1. Mg3H4O (space group P-3m1): HSE06 hybrid DFT theoretical bandgap 5.50 eV
2. cubic Zr$_{5}$Zn$_{3}$ (space group Im$\bar{3}$m, No. 229): r2SCAN meta-GGA theoretical bandgap 0.00 eV
3. Cu2Al2Te3Se (space group C2): HSE06 hybrid DFT theoretical bandgap 2.05 eV
4. rhombohedral Ca$_{2}$LuCu$_{2}$Si$_{2}$S (space group R$\bar{3}$m, No. 166): r2SCAN meta-GGA theoretical bandgap 0.00 eV
5. (C2H6)(CH4)(HCl)2(PBrF2) (space group P-1): HSE06 hybrid DFT theoretical bandgap 6.08 eV
6. ReTe2 (space group P-1): HSE06 hybrid DFT theoretical bandgap 0.71 eV
7. Fe2VSe3 (space group P21/m): r2SCAN+rVV10 theoretical bandgap 0.23 eV
8. trigonal AsP (space group P3m1, No. 156): r2SCAN+D4 theoretical bandgap 0.00 eV [lab value: AsP (alloy, Cmce): band gap 0.23 eV (FTIR absorption)]
9. LuTh2H6 (space group I4/mmm): r2SCAN meta-GGA theoretical bandgap 0.00 eV
10. SrAl6 (space group P4/mmm): r2SCAN meta-GGA theoretical bandgap 0.00 eV
11. TiAuAl (space group I4mm): HSE06 hybrid DFT theoretical bandgap 0.00 eV
12. K2Pd3Te4 (space group P6222): HSE06 hybrid DFT theoretical bandgap 0.99 eV
13. orthorhombic LiGa$_{6}$Si (space group Imma, No. 74): HSE06 hybrid DFT theoretical bandgap 0.89 eV
14. rhombohedral Na$_{2}$Li$_{2}$SrBi$_{2}$ (space group R$\bar{3}$m, No. 166): G0W0 with spin-orbit coupling theoretical bandgap 1.01 eV
15. Na2CuAuO4 (space group P2/m): r2SCAN+U theoretical bandgap 0.85 eV
16. tetragonal Y$_{4}$Se$_{3}$S (space group I4/mmm, No. 139): r2SCAN+rVV10 theoretical bandgap 0.00 eV
17. trigonal NaLuF$_{4}$ (space group P3, No. 143): HSE06 hybrid DFT theoretical bandgap 9.73 eV
18. cubic CaCdO$_{2}$ (space group Fd$\bar{3}$m, No. 227): HSE06 hybrid DFT theoretical bandgap 3.41 eV [lab value: Cd0.5Ca0.5O (alloy, Fm-3m): optical gap 2.83 eV]
19. orthorhombic AuGe$_{2}$ (space group Pbca, No. 61): HSE06 hybrid DFT theoretical bandgap 0.00 eV
20. Sc2Pt2BiSb (space group F-43m): HSE06 hybrid DFT theoretical bandgap 0.47 eV
21. rhombohedral Sm$_{3}$O$_{4}$F (space group R$\bar{3}$m, No. 166): HSE06 hybrid DFT (remark: 4f levels left out) theoretical bandgap 5.57 eV
22. MnO₆Sr₂W (space group No. 14): r2SCAN meta-GGA theoretical bandgap 1.46 eV
23. CaZnGaAs2 (space group R-3m): HSE06 hybrid DFT theoretical bandgap 0.56 eV
24. hexagonal Re$_{3}$Ru$_{2}$OsB$_{9}$ (space group P6$_{3}$mc, No. 186): HSE06 hybrid DFT theoretical bandgap 0.00 eV
25. orthorhombic SrCu$_{2}$O$_{4}$ (space group Cmmm, No. 65): HSE06 hybrid DFT theoretical bandgap 2.49 eV
26. orthorhombic CdInGaSnP$_{4}$ (space group P222, No. 16): HSE06 hybrid DFT theoretical bandgap 1.11 eV
27. trigonal Mo$_{2}$SiSe$_{2}$S$_{4}$ (space group P$\bar{3}$m1, No. 164): G0W0 with spin-orbit coupling theoretical bandgap 1.46 eV
28. trigonal GaSi$_{2}$Se (space group P$\bar{3}$m1, No. 164): r2SCAN+rVV10 theoretical bandgap 0.95 eV
29. tetragonal AgI: HSE06 hybrid DFT theoretical bandgap 2.33 eV [lab value: AgI (cubic): band gap 2.8 eV]
30. triclinic Cs$_{3}$KSnO$_{4}$ (space group P$\bar{1}$, No. 2): HSE06 hybrid DFT theoretical bandgap 3.75 eV
31. monoclinic LuYB$_{2}$O$_{6}$ (space group C2/m, No. 12): r2SCAN0 theoretical bandgap 8.26 eV
32. orthorhombic Be$_{2}$AlPSe$_{2}$ (space group Cmc2$_{1}$, No. 36): HSE06 hybrid DFT theoretical bandgap 3.18 eV